Crystal; Space group; Functional; Remark; Calculated band gap [eV]; experiment
TlNdSe2; R-3m; hybrid DFT (HSE06); 4f levels left out; 1.80; -
chalcopyrite CuBS2; -; hybrid DFT (HSE06); -; 2.77; band gap 3.61 eV (powder, UV-Vis diffuse reflectance)
Hf3Te; I-4; hybrid DFT (HSE06); -; 0.00; -
In2SrBa2O6; I4/mmm; G0W0 with spin-orbit coupling; -; 2.61; -
Zr3HfN4; Pm-3m; DFT (r2SCAN); -; 0.00; -
Be16Hg16OTe31; C2; HSEsol; -; 1.80; -
ULu2O6; P2/c; an optimally tuned hybrid with spin-orbit coupling; -; 3.00; -
Zn2MgTe2Se; Cmc21; hybrid DFT (HSE06); -; 2.70; -